formula	symmetry	case	functional	calculated band gap [eV]	lab value
Nb<sub>2</sub>Cd<sub>3</sub>Sb<sub>2</sub>P<sub>2</sub>	#35	-	LDA	0.00	-
Ge<sub>2</sub>N<sub>2</sub>O (010) surface	#36	8.8 Å film	HSE06@PBE	2.88	-
HfNbO4	P21/c	(001) surface, 8.0 Å film	BLYP	0.00	-
ZnCd<sub>3</sub>O<sub>4</sub>	#215	-	AM05	0.00	ZnCd3O4 (alloy, Fm-3m): optical gap 2.8 eV
Mg<sub>2</sub>Cu (010) surface	#70	8.9 Å film	LDA	0.00	bulk Mg2Cu (Fddd): band gap 0 eV (metallic, no gap)
YBiI<sub>6</sub>	#146	-	HSE06@PBE	3.67	-
LiPS<sub>3</sub> (110) surface	#12	16.9 Å film	vdW-DF2	1.98	-
rutile TiO<sub>2</sub> (101) surface	#136	12.5 Å film	HSE06	3.40	bulk TiO2 (rutile, P42/mnm): band gap 3.1 eV (bulk)